DFT results

* Zr3VCN3 (P4/mmm, No. 123): MACE-MPA-0 (machine-learned potential) (remark: not the ground state) ΔHf -1.4 eV per atom
* La2BiAs (P4/mmm), at 0.5 GPa: SCAN+rVV10 V/N 32 Å3/atom
* Mg2ZrTiPd4Bi4 (I-4, No. 82): DFT (r2SCAN) (remark: doubtful: the gap is so narrow that the bands may be crossed or inverted) computed Eg^dir 0.022 eV
* Sn4HgSeTe4 (I4mm), +1.5% shear strain between [110] and [001]: SevenNet-l3i5 (machine-learned potential) E_strain -1.013 meV per atom, tangential stress 0.029 GPa
* Cu2InSn (Pmc21): DFT (PBEsol) (remark: without LO-TO splitting) highest optical phonon frequency at Γ 205 cm⁻¹
* MgHfTiAg (P4mm, No. 99): revTPSS reflectance at 589 nm 61.23 %, refractive index at a wavelength of 589 nm 3.000, k at 589 nm 3.867, refractive index at a wavelength of 193 nm 0.886, k at 193 nm 2.013
* Ca3MgO12 (C2): hybrid DFT (HSE06) computed bandgap 4.7 eV
* Ag2Ni (P-3m1, No. 164): DFT (LDA) N(E) within ~0.2 eV of EF 0.713 states/eV per atom, average electron speed at the Fermi level 4.298 10⁵ m/s
* Ag5Se2Cl (C2/m, No. 12), under biaxial strain of +2.4% in the (001) plane, other dimensions fixed: vdW-DF-C09 computed Eg^dir 1.135 eV
* GdBi2O4Cl (P4/mmm, No. 123): MACE-MPA-0 (machine-learned potential) V/N 18 Å3/atom [lab value: volume 16.75 Å³/atom (diffraction)]
* Zn3S2Se (P63mc, No. 186), at 4 GPa: DFT (PBEsol) ε(0) 9
* Pd3Cu3Au2 (Cmmm, No. 65), under biaxial strain of -1% in the (001) plane: hybrid DFT (HSE06) computed bandgap 0.0 eV
* NbMo (Cmmm, No. 65): DFT (PBEsol) ΔHf -0.1 eV per atom
* CsUZrTe5 (Pmma, No. 51), +0.75% [001]/[010] shear strain: TM N(E) within ~0.4 eV of EF 0.578 states/eV per atom, near-EF spin polarization 51.37 %, highest spin moment of any atom 2.013 μ_B
* MgLi3 (Pm-3m, No. 221): PET-OMat-S (machine-learned potential) lowest zone-center optical phonon frequency (negative if imaginary) 212.2 cm⁻¹
* Ti4W5 (I4/mmm, No. 139): hybrid DFT (HSE06) V/N 16 Å3/atom
* C2H4O2SSe (Pc, No. 7), at 3 GPa: r²SCAN+rVV10+SOC effective mass of electrons 0.85 m_e
* RuPt (Pmma, No. 51): DFT (r2SCAN) ρ 17.01 g/cm³, avg. NN distance rNN 2.696 Å, lattice parameter a 4.433 Å, b 2.746 Å, lattice parameter c 4.750 Å, mean bond length between the Pt site and its 12 nearest neighbours 2.738 Å
* TeO3 (R-3c, No. 167), -2.4% strain applied along the [0001] axis: hybrid DFT (HSE06) lattice parameter a 5.012 Å, lattice parameter c 12.70 Å, ρ 6.334 g/cm³, avg. NN distance rNN 1.900 Å, shortest Te–neighbor distance in the first coordination shell 1.900 Å, distance from tellurium to the furthest atom in its first coordination sphere 1.900 Å [lab value: unstrained TeO3 (R-3c): a = 4.896, c = 13.022 Å (diffraction), density 5.07 g/cm³]
* TiSiO4 (Cmmm, No. 65): DFT (LDA) V/N 9 Å3/atom
* zircon LuVO4, under biaxial strain of +1.5% in the (001) plane: DFT (PBEsol) V/N 13 Å3/atom [lab value: unstrained LuVO4 (I41/amd): volume 12.80 Å³/atom (298 K, diffraction)]
* Co2PtPd (P4/mmm, No. 123), +1% strain applied along the [001] axis: DFT (PBEsol) (remark: doubtful) MAE per atom (> 0 for easy axis) 0.372 meV per atom, magnetocrystalline anisotropy constant K (K > 0 for an easy axis) 4.643 MJ/m³
* Ta4Pd3Au (Pm), +1% biaxial strain in the (100) plane, other dimensions held: DFT (r2SCAN) N(E) within ~0.2 eV of EF 0.627 states/eV per atom
* SiSe2 (P-3m1, No. 164), under biaxial strain of +0.75% in the (0001) plane: HSE06+D3 computed bandgap 1.2 eV [lab value: unstrained SiSe2 (phase not stated): band gap 2.4 eV]
* La2AgAs2O (C2/m, No. 12), +0.8% strain applied along the [001] axis: MACE-MPA-0+D3(BJ) (machine-learned potential) V/N 22 Å3/atom
* MoFe2B4 (Immm, No. 71): DFT (PBEsol) net magnetic moment μ 0.2 μ_B/atom
* K2PbCl4 (C2/m, No. 12), in the unit cell of Rb2PbCl4: DFT (PBEsol) avg. NN distance rNN 2.986 Å, mean bond length between the K site and its 7 nearest neighbours 3.304 Å
* Zn2HgS2Te (I-4m2, No. 119), at 1.5 GPa: DFT (PBEsol) hole effective mass (harmonic mean over directions) 0.150 m_e
* In6N5As (P31m, No. 157): DFT (PBEsol) V/N 17 Å3/atom
* C8H8OSe2 (P-1), at 2 GPa: rVV10 (remark: doubtful: the cell isn't fully relaxed) effective mass of electrons 2.88 m_e
* Si5GeC4 (Imm2), +1% uniaxial strain along [100]: DFT (PBEsol) N(E) within ~0.2 eV of EF 0.099 states/eV per atom, E_strain 0.822 meV per atom, longitudinal stress in uniaxial tension (+) or compression (−) 1.263 GPa
* As2SeTe2 (R-3m): optB88-vdW (remark: without LO-TO splitting) highest optical phonon frequency at Γ 211 cm⁻¹